Calculated properties

[DFT-HSE06] lithium iron zirconium oxide (LiFeZr2O6) (R3): atomic volume = 11.5 Å³/atom
[MEAM (force field)] VPd2 (Immm): atomic volume = 14.4 Å³/atom; vs observed: volume = 14.18 Å³/atom (diffraction)